Formula	Space group	Theory	Remark	Formation energy per atom [eV per atom]	experiment
RuCu3Al6	P3m1	HSE06 hybrid DFT	-	-0.4	-
Cs2AgSnBr5Cl	I4mm	LAK	doubtful: it includes the strain energy of another functional's geometry	-1.5	-
Mo3SSe5	Cm	MACE-MPA-0+D3(BJ) (machine-learned potential)	-	-0.7	-
LiScRhPt	F-43m	DFT (PBEsol)	-	-0.8	-
Ti3NbMn4	Pmmm	r2SCAN meta-GGA	doubtful: it includes the strain energy of another functional's geometry	0.0	-
TaNiGe	Imm2	DFT (PBEsol)	-	-0.4	-
ScGeTaO6	P42nm	SevenNet-0 (machine-learned potential)	-	-2.7	-
BaPb3O4	P-62c	MACE-MPA-0 (machine-learned potential)	-	-1.6	-
Ir5CoAl4	P4/mmm	DFT (PBEsol)	-	-0.7	-
ordered PbSe0.8Te0.2	R3m	r2SCAN meta-GGA	-	-0.5	-
V2Ti2O7	Fd-3m	BLYP	doubtful: it includes the strain energy of another functional's geometry	-2.7	-
TiIrCoAl	F-43m	MACE-MPA-0 (machine-learned potential)	-	-0.8	-
Nb2Ru3	I4/mmm	PET-OMat-S (machine-learned potential)	-	-0.1	-
CdCrRh4Ga2	P4/mmm	r2SCAN+rVV10	-	-0.5	-
AgLa2O3H	Immm	WC	-	-2.1	-
Zr3Pt3Al2Ga	Amm2	r2SCAN meta-GGA	doubtful: it relaxed to a cell whose proportions differ from the given one's by over 8%	-1.1	-
W4IrPtNi2Al8	Fmm2	DFT-LDA	doubtful: it includes the strain energy of another functional's geometry	-0.3	-
MgMn3SeSTe2	Cm	HSE06 hybrid DFT	-	-1.0	-
La2NiAl4Si2	I4/mmm	DFT (PBEsol)	-	-0.6	-
Ge5Se6	R-3m	vdW-DF2	doubtful: it relaxed to a cell whose proportions differ from the given one's by over 8%	-0.2	-
AgInTe2	P21	DFT (PBEsol)	-	-0.2	AgInTe2 (I-42d): formation enthalpy -115.1 kJ/mol (powder, 298 K, solid-state EMF at 420-489 K)
Sn2Zn5S7	R3m	MS1	doubtful: it includes the strain energy of another functional's geometry	-0.6	-
ordered HfGe0.5Si0.5O4	P2/m	MACE-MPA-0 (machine-learned potential)	-	-2.9	-
Sn7Ge5Si2	Cm	r2SCAN meta-GGA	-	0.1	-